Simulation summary

SnGe (F-43m) was studied in GFN1-xTB (tight binding), where its Hill shear modulus equals 22.37 GPa, its isotropic Young's modulus in the Voigt–Reuss–Hill (VRH) scheme equals 60.20 GPa, its total energy with respect to the Pmma structure equals 35.57 meV per atom, its VRH Poisson's ratio equals 0.345, its empirical Vickers hardness estimate equals 3.378 GPa and its polycrystalline P-wave velocity equals 4.107 km/s.

Within PET-OMat-S (machine-learned potential), monoclinic ordered AlAs0.875Sb0.125 (Pm) is found to have a Hill shear modulus of 38.43 GPa, an isotropic Young's modulus in the Voigt–Reuss–Hill (VRH) scheme of 96.43 GPa, a VRH Poisson's ratio of 0.255, an empirical Vickers hardness estimate of 5.802 GPa, a polycrystalline P-wave velocity of 5.633 km/s and a polycrystalline shear wave velocity of 3.232 km/s.

LaYAl2O6 (P4/mmm) was studied in DFT (r2SCAN), where its Hill shear modulus equals 146.4 GPa, its isotropic Young's modulus in the Voigt–Reuss–Hill (VRH) scheme equals 358.3 GPa, its single-crystal elastic constant C11 equals 378.3 GPa, its single-crystal elastic constant C12 equals 140.3 GPa and its single-crystal elastic constant C13 equals 132.3 GPa.

Within PET-OMat-S (machine-learned potential), tetragonal ordered BaPd2P0.5As1.5 (P4mm) is found to have a Hill shear modulus of 25.78 GPa, an isotropic Young's modulus in the Voigt–Reuss–Hill (VRH) scheme of 67.47 GPa, a single-crystal elastic constant C11 of 123.5 GPa, a single-crystal elastic constant C12 of 23.77 GPa, a single-crystal elastic constant C13 of 42.30 GPa and a single-crystal elastic constant C33 of 73.18 GPa.

Within PET-MAD-S 1.6+D3(BJ) (machine-learned potential), trigonal ordered InTe0.25Se0.25S0.5 (P3m1) is found to have a Hill shear modulus of 15.08 GPa, an isotropic Young's modulus in the Voigt–Reuss–Hill (VRH) scheme of 38.54 GPa, a single-crystal elastic constant C11 of 67.59 GPa, a single-crystal elastic constant C12 of 23.77 GPa, a single-crystal elastic constant C13 of 13.26 GPa and a single-crystal elastic constant C33 of 38.57 GPa.

Within SevenNet-l3i5 (machine-learned potential), rhombohedral Co3RuGeSi3 (R3) is found to have a Hill shear modulus of 68.96 GPa, an isotropic Young's modulus in the Voigt–Reuss–Hill (VRH) scheme of 183.4 GPa, a single-crystal elastic constant C11 of 273.1 GPa, a single-crystal elastic constant C12 of 131.6 GPa, a single-crystal elastic constant C13 of 126.7 GPa and a single-crystal elastic constant C33 of 297.9 GPa.

rhombohedral Li6SbBi (R-3m) was studied in PET-OMAD-S+D3(BJ) (machine-learned potential), where its Hill shear modulus equals 26.41 GPa, its isotropic Young's modulus in the Voigt–Reuss–Hill (VRH) scheme equals 63.73 GPa, its single-crystal elastic constant C11 equals 89.59 GPa, its single-crystal elastic constant C12 equals 16.16 GPa, its single-crystal elastic constant C13 equals 2.73 GPa and its single-crystal elastic constant C33 equals 103.2 GPa.

Within PET-OMat-S (machine-learned potential), tetragonal Li2Cu2SnS4 (I-42m) is found to have a Hill shear modulus of 18.57 GPa, an isotropic Young's modulus in the Voigt–Reuss–Hill (VRH) scheme of 48.86 GPa, a single-crystal elastic constant C11 of 70.82 GPa, a single-crystal elastic constant C12 of 30.03 GPa, a single-crystal elastic constant C13 of 35.31 GPa and a single-crystal elastic constant C33 of 56.17 GPa.

gray tin (Sn) was studied in PET-OMAD-S (machine-learned potential), where its Hill shear modulus equals 18.45 GPa, its isotropic Young's modulus in the Voigt–Reuss–Hill (VRH) scheme equals 48.27 GPa, its single-crystal elastic constant C11 equals 57.80 GPa, its single-crystal elastic constant C12 equals 33.85 GPa, its single-crystal elastic constant C44 equals 24.66 GPa and its VRH Poisson's ratio equals 0.308. When it is measured, the C11 is 69.1 GPa (α (diamond cubic)), the C12 is 29.3 GPa (gray tin) and the C44 is 36.2 GPa (gray tin). When Sn (I41/amd) is measured, the shear modulus is 18.4 GPa (cast) and the Poisson's ratio is 0.36. When Sn (β (tetragonal), I41/amd) is measured, the Young's modulus is 44 GPa.

cubic LiAg2Al (Fm-3m) was studied in PET-MAD-S 1.6 (machine-learned potential), where its Hill shear modulus equals 37.10 GPa, its isotropic Young's modulus in the Voigt–Reuss–Hill (VRH) scheme equals 95.98 GPa, its single-crystal elastic constant C11 equals 100.0 GPa, its single-crystal elastic constant C12 equals 66.26 GPa, its single-crystal elastic constant C44 equals 62.40 GPa and its VRH Poisson's ratio equals 0.294.

Within DFT (PBE), monoclinic MgSnSi2O7 (C2) is found to have a Hill shear modulus of 67.34 GPa and an isotropic Young's modulus in the Voigt–Reuss–Hill (VRH) scheme of 175.3 GPa.

Within EAM (force field), monoclinic CoCu3 (C2/m) is found to have a Hill shear modulus of 55.12 GPa, an isotropic Young's modulus in the Voigt–Reuss–Hill (VRH) scheme of 144.9 GPa, a VRH Poisson's ratio of 0.315, a polycrystalline P-wave velocity of 4.788 km/s, a polycrystalline shear wave velocity of 2.490 km/s and a ΘD (elastic) of 365.9 K.

zincblende GaP (F-43m) was studied in DFT (PBE), where its Hill shear modulus equals 51.30 GPa, its isotropic Young's modulus in the Voigt–Reuss–Hill (VRH) scheme equals 125.7 GPa, its single-crystal elastic constant C11 equals 124.8 GPa, its single-crystal elastic constant C12 equals 52.04 GPa and its single-crystal elastic constant C44 equals 64.56 GPa. Experiment gives it a shear modulus of 56.5 GPa, a Young's modulus of 142 GPa, a C11 of 141.2 GPa (single crystal, 300 K), a C12 of 62.03 GPa (zinc blende, 300 K) and a C44 of 70 GPa.

Within PET-OMat-S (machine-learned potential), tetragonal Li2BiSbO6 (P4/m) is found to have a Hill shear modulus of 57.82 GPa, an isotropic Young's modulus in the Voigt–Reuss–Hill (VRH) scheme of 148.9 GPa, a single-crystal elastic constant C11 of 170.6 GPa, a single-crystal elastic constant C12 of 127.6 GPa, a single-crystal elastic constant C13 of 31.51 GPa and a single-crystal elastic constant C33 of 333.7 GPa.

Within DFT (PBEsol), tetragonal Mg3SeTe2 (I-4m2) is found to have a Hill shear modulus of 12.43 GPa, an isotropic Young's modulus in the Voigt–Reuss–Hill (VRH) scheme of 33.74 GPa, a single-crystal elastic constant C11 of 60.63 GPa, a single-crystal elastic constant C12 of 24.56 GPa and a single-crystal elastic constant C13 of 34.59 GPa.

rhombohedral ordered YSc0.5In0.5N2 (R-3m) was studied in MACE-MPA-0 (machine-learned potential), where its Hill shear modulus equals 105.8 GPa, its isotropic Young's modulus in the Voigt–Reuss–Hill (VRH) scheme equals 262.0 GPa, its single-crystal elastic constant C11 equals 329.3 GPa, its single-crystal elastic constant C12 equals 97.69 GPa, its single-crystal elastic constant C13 equals 79.75 GPa and its single-crystal elastic constant C33 equals 332.0 GPa.

Within DFT (PBE), CuAu-ordered In0.5Ga0.5Sb is found to have a Hill shear modulus of 22.78 GPa, an isotropic Young's modulus in the Voigt–Reuss–Hill (VRH) scheme of 57.47 GPa, a single-crystal elastic constant C11 of 72.95 GPa, a single-crystal elastic constant C12 of 17.38 GPa, a single-crystal elastic constant C13 of 29.46 GPa and a single-crystal elastic constant C33 of 62.47 GPa.

Within MACE-MPA-0 (machine-learned potential), Pd2IrPtGe4 (Pm) is found to have a Hill shear modulus of 48.31 GPa, an isotropic Young's modulus in the Voigt–Reuss–Hill (VRH) scheme of 129.7 GPa, a VRH Poisson's ratio of 0.343, a polycrystalline P-wave velocity of 4.231 km/s, a polycrystalline shear wave velocity of 2.070 km/s and a ΘD (elastic) of 272.5 K.

Within PET-OMat-S (machine-learned potential), SnSi7 (P-4m2) is found to have a Hill shear modulus of 49.41 GPa, an isotropic Young's modulus in the Voigt–Reuss–Hill (VRH) scheme of 122.1 GPa, a single-crystal elastic constant C11 of 149.4 GPa, a single-crystal elastic constant C12 of 28.01 GPa, a single-crystal elastic constant C13 of 52.53 GPa and a single-crystal elastic constant C33 of 128.0 GPa.

cubic Cu3SbTe4 (Pm-3m) was studied in PET-OMat-S (machine-learned potential), where its Hill shear modulus equals 20.55 GPa, its isotropic Young's modulus in the Voigt–Reuss–Hill (VRH) scheme equals 55.80 GPa, its single-crystal elastic constant C11 equals 131.3 GPa, its single-crystal elastic constant C12 equals 32.51 GPa and its single-crystal elastic constant C44 equals 10.34 GPa.

monoclinic LiScN2Cl2 (P21/c) was studied in PET-MAD-S 1.6 (machine-learned potential), where its Hill shear modulus equals 13.90 GPa and its isotropic Young's modulus in the Voigt–Reuss–Hill (VRH) scheme equals 37.55 GPa.

Within MACE-MPA-0 (machine-learned potential), trigonal Mg3CdZn2O6 (P3m1) is found to have a Hill shear modulus of 36.57 GPa, an isotropic Young's modulus in the Voigt–Reuss–Hill (VRH) scheme of 98.88 GPa, a single-crystal elastic constant C11 of 162.8 GPa, a single-crystal elastic constant C12 of 88.90 GPa, a single-crystal elastic constant C13 of 81.17 GPa and a single-crystal elastic constant C33 of 172.3 GPa.

cuprite-type Au2O was studied in WC, where its Hill shear modulus equals 2.33 GPa, its isotropic Young's modulus in the Voigt–Reuss–Hill (VRH) scheme equals 6.95 GPa, its single-crystal elastic constant C11 equals 122.7 GPa, its single-crystal elastic constant C12 equals 117.7 GPa, its single-crystal elastic constant C44 equals 2.22 GPa and its VRH Poisson's ratio equals 0.490.

Within PET-OMat-S (machine-learned potential), hexagonal Pt6GeSi2 (P-6) is found to have a Hill shear modulus of 38.43 GPa, an isotropic Young's modulus in the Voigt–Reuss–Hill (VRH) scheme of 108.1 GPa, a single-crystal elastic constant C11 of 251.5 GPa, a single-crystal elastic constant C12 of 208.0 GPa, a single-crystal elastic constant C13 of 156.6 GPa and a single-crystal elastic constant C33 of 217.3 GPa.